Simulation summary

tetragonal LaPt3Sb (lanthanum platinum antimonide) (space group I4mm, No. 107) | PET-OMat-S (machine-learned potential) | formation energy from the elements -0.80 eV per atom
monoclinic Zr8C4O3 (space group C2/m, No. 12), substitutional Ge on the C site (site 3 of 3), site fraction 1/8 | HSE | density of states within about 0.4 eV of the Fermi energy 0.272 states/eV per atom
trigonal NiCuSb2 (nickel copper antimonide) (space group P-3m1, No. 164) | r²SCAN | a-axis lattice constant 4.063 Å | unit cell dimension c 5.109 Å | calculated density 8.316 g cm⁻³ | mean nearest-neighbour (NN) spacing 2.584 Å | smallest interatomic separation 2.554 Å; vs experiment: a = 4.057, c = 5.134 Å (300 K, synchrotron powder XRD)
cubic Cs3SO4F (space group P-43m, No. 215), neutral O self-interstitial, simulation box of 36 atoms | HSE (remark: doubtful: differences from other cells or methods may come from unequal k-meshes, smearings or other settings) | maximum local spin moment 1.422 Bohr magnetons
triclinic ZnVO3 (zinc vanadium oxide) (space group P-1, No. 2), (001) surface, thickness t = 19.9 Å | MS1 | maximum local spin moment 1.007 Bohr magnetons
Pt2Pd7 (space group P-31m), neutral Pd vacancy (next to 10 Pd and 2 Pt), 27-atom cell | GGA-PBEsol | density of states within about 0.4 eV of the Fermi energy 1.608 states/eV per atom
trigonal intermetallic Ba2SrBi2 (space group P-3m1, No. 164) | MACE-MPA-0 (machine-learned potential) | volume 46.2 Å³/atom
monoclinic intermetallic Pd6Ag5Sn (space group P2/m, No. 10), neutral vacancy on the Pd sublattice (next to 6 Ag, 4 Pd and 2 Sn), 24-atom supercell, elemental reference states | PET-OMat-S (machine-learned potential) | formation energy E_f 1.00 eV